DFT results

compound, space group, case, method, remark, result, experimental value
Nb3AsP2, Cm, under biaxial strain of +0.75% in the (001) plane, PBE, -, length of lattice vector a 12.11 Å; b lattice parameter 3.424 Å; cell parameter along the c axis 10.06 Å; density 6.898 g/cm^3; mean nearest-neighbour (NN) spacing 2.556 Å; minimum first-shell coordination distance d_min of P 2.522 Å, -
TiSi, Cmmm, -, r2SCAN, -, volume per atom 14.4 Å3/atom, -
marcasite-type FeSe2, -, -, HSE03, -, calculated minimum direct band gap 1.877 eV, -
AlGaSc2S5O, Cm, -, PBEsol, doubtful, hole eff. mass (directional harmonic avg.) 0.484 m0, -
wurtzite ZnTe, P63mc, -, Stillinger-Weber (force field), without LO-TO splitting, maximum zone-center phonon frequency (no LO-TO splitting) 280 cm^-1, "ZnTe (zinc blende, F-43m): highest zone-centre phonon 177 cm⁻¹ (single crystal, 300 K, off-resonance Raman)"
Mg4As2S, P3m1, P3m1 order with 25% unlike pairs, HSE06, -, calculated band-gap energy 0.00 eV, -
ordered AlSe0.75S0.25, P3m1, -, PBEsol+D3, -, bulk modulus B 37 GPa, -
RuMo, P-6m2, at 2.5 GPa, r2SCAN, without LO-TO splitting, maximum zone-center phonon frequency (no LO-TO splitting) 149 cm^-1, -